Simulation summary

[HSEsol] alpha-Na2B4O7 [P-1]: calculated direct gap Eg^dir = 6.47 eV
[revTPSS] α-titanium aluminium carbide 312: single-crystal elastic constant C33 = 310 GPa, single-crystal elastic constant C44 = 129 GPa, single-crystal elastic constant C66 = 146 GPa
[vdW-DF3-opt2] hexagonal Nd3Ni13B2 [P6/mmm] (remark: 4f moments left out): m_spin(Ni) = 0.24 Bohr magnetons
[revPBE+D3] tetragonal tungsten(VI) oxytetrachloride [I4] (remark: D3 may have made this false; the highest of several in any direction): ωLO(q → 0) = 892 1/cm
[r2SCANh] monoclinic hexavanadium tridecaoxide [C2/m]: K0 = 183 GPa
[HSEsol] KTaO3 [Pm-3m]: electronic part of the relative permittivity (εel) = 4.56 [observed: electronic permittivity 4.3 (single crystal, infrared reflectivity)]
[B3LYP] β-Bi2Mo2O9 (remark: of the electrons alone, at long wavelengths): optical refractive index = 2.09, birefringence δ = 0.0258
[rev-vdW-DF2] tetragonal gold monoiodide [P42/ncm]: mean atomic volume = 32.2 Å^3/atom [observed: volume 32.48 Å³/atom (diffraction)]
[B3LYP] AgAsSe2 [R-3m]: mean atomic volume = 23.1 Å^3/atom [observed: volume 22.54 Å³/atom (diffraction)]
[B3LYP] cubic PrPt2 [Fd-3m]: mean atomic volume = 20.6 Å^3/atom [observed: volume 19.09 Å³/atom (diffraction)]
[PBE0] orthorhombic Ba3Dy2P4S16 [Pbcn]: lattice parameter along the a axis = 19.312 Å, b = 10.380 Å, c lattice constant = 12.717 Å [observed: a = 19.112, b = 10.265, c = 12.602 Å (293 K, diffraction, on the paper's own axes)]
[vdW-DF-cx] mcconnellite (copper(I) chromite) (remark: in its own antiferromagnetic order): magnetic moment per atom = 0.00 μ_B/atom